Computed values

| crystal | space group | system | theory | volume [Å³/atom] | expt. |
|---|---|---|---|---|---|
| MgCd2SeTe2 | Cm, No. 8 | - | r²SCAN | 32.4 | - |
| HP3-SiS2 | - | +1.6% biaxial strain in the (100) plane | r²SCAN | 22.8 | unstrained SiS2 (I-42d): volume = 21.34 Å³/atom (diffraction) |
| InGa4P2As3 | R3m, No. 160 | - | r2SCANh | 22.7 | - |
| Sr3Al2O6 | I4/mmm, No. 139 | at 6 GPa | GGA-PBEsol | 12.2 | - |
| ScTiB4 | Immm, No. 71 | - | SevenNet-l3i5 (machine-learned potential) | 9.2 | - |
| Ti4CuZn | P4/mmm, No. 123 | - | MACE-MPA-0 (machine-learned potential) | 15.8 | - |
| LuPt3B | P4mm | - | HSE | 15.5 | - |
| BaPdO3 | P63/mmc | - | PBEsol+U | 14.5 | - |